Simulation summary

Calculations on LiRuBi2O6 in #14 with hybrid DFT (HSE06) (remark: not the ground state) yield a calculated widest gap near the Fermi level of 1.106 eV, a calculated gap between filled and empty levels of 1.106 eV and a largest spin moment on one atom of 2.066 μB.

With DFT-PBEsol, we obtain for a substitutional Mn impurity at the W site in Ba2WO5 in #62 (sublattice concentration 1/4) a net spin moment of the cell of 1 μB and a largest spin moment on one atom of 0.855 μB.

Calculations on V6AlSn in #200 with SevenNet-l3i5 (machine-learned potential) yield a volume of 15 Å³ per atom.

With DFT-PBEsol, we obtain for the TlMnAsI6 (11-20) surface in #149 (11.0-Å-thick slab) a net moment of 0.6 μB per atom.

Calculations on BaAu2SnSe4 in I222 with GW (G₀W₀@r2SCAN) yield a calculated band gap of 1.8 eV.

With DFT (LDA), we obtain for neutral interstitial F in YScO3 in #148 (40-atom supercell) a calculated widest gap near the Fermi level of 3.502 eV and a calculated gap between filled and empty levels of 0.604 eV. In experiments on YScO3 (amorphous), the band gap is 6.0 eV (film).

With DFT (LDA), we obtain for a substitutional Ba impurity at the Y site in YGaAl6N8 in #111 (sublattice concentration 1/4) a net spin moment of the cell of 1.001 μB and a largest spin moment on one atom of 0.119 μB.

Calculations on the (001) surface of ZnVO3 in P-1 (19.9 Å film) with hybrid DFT (HSE06) yield a calculated band gap of 3.0 eV.

With DFT (r2SCAN), we obtain for the neutral F vacancy in BaGaSbF in #129 (vs. pure elements, 32 atoms/cell) a defect formation energy of 6.2 eV.

With DFT (r2SCAN), we obtain for ordered In0.25Ga0.5Al0.25As in #6 a lattice constant a of 7.078 Å, a lattice constant b of 4.085 Å and a lattice constant c of 7.086 Å.

Calculations on the Cu6InSn (11-20) surface in #187 (13.6-Å-thick slab) with MACE-MPA-0 (machine-learned potential) yield a surface energy of 0.9 J/m².

With hybrid DFT (HSE06), we obtain for the (010) surface of MgZn3O4 in P21/m (4.5 Å film) a calculated smallest direct gap of 1.125 eV. In experiments on Mg0.25Zn0.75O (alloy, wurtzite, P63mc), the band gap is 3.8 eV (film, 300 K, optical absorption).

Calculations on ordered Y2Fe2In0.5Ga0.5 in #12 with SOGGA11 yield an energy of formation of -0.3 eV per atom.

Calculations on Mn3P in I-4 with DFT-PBEsol yield a density of states within about 0.4 eV of the Fermi level of 1.166 states/eV per atom, a spin polarisation near the Fermi level of -1.62 % and a largest spin moment on one atom of 0.788 μB.

With DFT (r2SCAN), we obtain for the CaRuRhAs2 (100) surface in #119 (4.1-Å-thick slab) (remark: doubtful) a density of states within about 0.2 eV of the Fermi level of 0.611 states/eV per atom.

With DFT (LDA), we obtain for the PtAg (010) surface in #59 (7.1-Å-thick slab) a density of states within about 0.2 eV of the Fermi level of 0.615 states/eV per atom.

Calculations on the LaCr2P2 (101) surface in #139 (7.1-Å-thick slab) with r2SCAN+SOC yield a density of states within about 0.2 eV of the Fermi level of 0.651 states/eV per atom, a largest spin moment on one atom of 3.173 μB and a largest orbital moment on one atom, in size of 0.015 μB.

With HSEsol, we obtain for the neutral Cl vacancy (site 1 of 2) in Na2LiIrCl6 in #146 (40-atom supercell) a calculated widest gap near the Fermi level of 2.713 eV, a calculated gap between filled and empty levels of 2.713 eV, a net spin moment of the cell of 1 μB and a largest spin moment on one atom of 0.703 μB.

With hybrid DFT (HSE06), we obtain for Ca2LaInS4 in #10 a hole mass (harmonic mean over directions) of 0.490 m_e.

With r2SCAN+rVV10, we obtain for a neutral Se-on-Mo antisite defect in W2MoSe2Te4 in #187 (vs. pure elements, 36 atoms/cell) a defect formation energy of 4.4 eV.

Calculations on a (110) slab of WRu2Si (thickness t ≈ 8 Å (ordered-cell indices)) with DFT (LDA) yield a calculated band gap of 0.0 eV.

Calculations on the Au7Ag2 (10-10) surface in #162 (8.6-Å-thick slab) with DFT-PBEsol yield a work function of 4.8 eV.

Calculations on FeRu4Co4Ni in #83 with TM yield a density of states within about 0.4 eV of the Fermi level of 1.193 states/eV per atom, a spin polarisation near the Fermi level of -3.92 % and a largest spin moment on one atom of 2.688 μB.

With DFT (r2SCAN), we obtain for a substitutional Ga impurity at the Cu site in roquesite (CuInS2) (sublattice concentration 1/8) a calculated gap between filled and empty levels of 0.000 eV.

Calculations on ordered Cd0.25Hg0.75Se in #215 with Stillinger-Weber (force field) yield a volume of 28 Å³ per atom.

With DFT (LDA), we obtain for TeSeO4 in #26 a hole mass (harmonic mean over directions) of 2.009 m_e.

With hybrid DFT (HSE06), we obtain for the BaIn4Ge2 (001) surface in #136 (8.9-Å-thick slab) a work function of 3.7 eV.

With DFT (LDA), we obtain for a neutral Si-on-Ge antisite defect (next to 4 Ge) in ordered Ge0.6Si0.4 in #141 (supercell of 30 atoms, under germanium-rich conditions) (remark: doubtful: it includes the strain energy of another functional's geometry) a defect formation energy of 0.0 eV.

With r2SCAN-L, we obtain for the (100) surface of BaGa2Ge2 in I4/mmm (17.8 Å film) a work function of 3.6 eV.

With HSE06+D3(BJ), we obtain for neutral interstitial H in Pd2S3 in #59 (30-atom supercell) a calculated widest gap near the Fermi level of 0.919 eV and a calculated gap between filled and empty levels of 0.000 eV.

With r2SCAN+SOC, we obtain for Sn substituting for Ti in TiPdTe4 in P-3m1 (1 in 4) a density of states within about 0.4 eV of the Fermi level of 0.391 states/eV per atom.

Calculations on the neutral Se self-interstitial in Cs2MnSe2 in #72 (30-atom supercell) with DFT (r2SCAN) (remark: not the ground state) yield a largest shift of a host atom of 1.573 Å.